First-principles data

crystal & space group & functional & remark & calculated bandgap [eV] & measured \\
\hline
cesium trifluoride & #205 & DFT-r2SCAN & - & 2.86 & - \\
lead metastannate & #161 & DFT-PBE & - & 1.39 & PbSnO3 (Fd-3m): band gap = 2.8 eV (powder, UV-vis diffuse reflectance) \\
antifluorite lithia & - & DFT-HSE06 & - & 6.66 & band gap = 8.0 eV \\
double perovskite strontium magnesium molybdate & #14 & r²SCAN+U & - & 2.64 & Sr2MgMoO6 (I4/m): band gap = 2.7 eV (powder, diffuse reflectance) \\
KBi2 & #227 & r²SCAN+rVV10 & - & 0.00 & band gap = 0 eV (a metal, no gap) \\
holmium(III) oxide & #12 & DFT-r2SCAN & 4f levels left out & 4.63 & Ho2O3 (Ia-3): band gap = 5.3 eV \\
NaLi5As2 & R-3m & DFT-HSE06 & - & 1.75 & - \\
Cs2SeCl6 & Fm-3m & r²SCAN+rVV10 & - & 2.70 & - \\
KSr3Mg4Rh2 & Pm & DFT-r2SCAN & - & 0.00 & - \\
Zn3SiAs2Se2 & #115 & DFT-HSE06 & - & 1.27 & - \\
ICl2F & #178 & rev-vdW-DF2 & - & 1.56 & - \\
YAl2AsSe6 & #1 & DD-r²SCANH with spin-orbit coupling & - & 2.68 & - \\